compound  symmetry  system  functional  remark  result  lab value
ordered W₀.₅Mo₀.₅S₂  Amm2  vanadium incorporated on the W sublattice, with 25% vanadium  r2SCAN+D3(BJ)  -  lattice constant a 3.184 Å; lattice constant b 12.27 Å; lattice constant c 5.495 Å; mean distance from the doped site to its 6 nearest neighbours 2.349 Å; change in volume per atom -1.702 %  -
hexagonal GaYO₃  P6₃cm  Ti incorporated on the Ga sublattice (Ti_Ga), sublattice concentration 1/6  r2SCAN  -  lattice constant a 6.076 Å; lattice constant c 11.63 Å; mean distance from the doped site to its 5 nearest neighbours 2.002 Å; change in volume per atom 0.798 %  -
Zn₂V₃N  P4₁32  -  r2SCAN  -  lattice constant a 6.521 Å  -
Sn₂In₆Ag₃Au₅  Pmm2  -  r2SCAN  -  lattice constant a 3.682 Å; lattice constant b 8.775 Å; lattice constant c 10.54 Å  -
ordered InP₀.₈₇₅As₀.₁₂₅  Pmmm  Ge incorporated on the In sublattice (Ge_In) (site 1 of 4), sublattice concentration 1/16  r2SCAN  -  lattice constant a 3.879 Å; lattice constant b 7.783 Å; lattice constant c 11.02 Å; mean distance from the doped site to its 6 nearest neighbours 2.663 Å; change in volume per atom -0.942 %  -
TaNb2WS8  P-6m2  Se substituting for S (site 3 of 4), 1 in 32  r2SCAN+D3(BJ)  doubtful: the cells may differ in a second way, such as a distortion that only some of them made, so their differences needn't come from the stated change  lattice constant a 3.292 Å; mean distance from the doped site to its 3 nearest neighbours 2.573 Å; change in volume per atom 0.592 %  -
CoIr₄  I4/m  -  r2SCAN  -  lattice constant a 6.003 Å; lattice constant c 3.810 Å; density 20.03 g/cm³; mean distance to the nearest neighbour 2.661 Å; mean distance from Co to its 12 nearest neighbours 2.683 Å  -
W₂SSeTe₂  P3m1  -  r2SCAN+rVV10  -  lattice constant a 3.386 Å; lattice constant c 13.56 Å  -
Ba5Ta4O15  P-3m1  -  HSE06  -  lattice constant a 5.789 Å; lattice constant c 11.86 Å; density 7.965 g/cm³; mean distance to the nearest neighbour 2.091 Å; mean distance from Ba to its 9 nearest neighbours 2.852 Å  a = 5.789, c = 11.82 Å (298 K, powder X-ray diffraction)
Sc₃NO₃  P2₁/m  -  HSE06  -  lattice constant a 5.947 Å; lattice constant b 3.138 Å; lattice constant c 8.711 Å; density 4.086 g/cm³; mean distance to the nearest neighbour 2.079 Å; β of the conventional cell 100.1 °  -
Ga₂CuPtSr  P4/nmm  -  r2SCAN  -  lattice constant a 4.414 Å; lattice constant c 9.929 Å  -
HgBeGeSe₄  I4̄  Sb incorporated on the Ge sublattice (Sb_Ge), sublattice concentration 1/5  r2SCAN  -  lattice constant a 5.753 Å; lattice constant c 10.50 Å; mean distance from the doped site to its 4 nearest neighbours 2.640 Å; change in volume per atom 2.133 %  -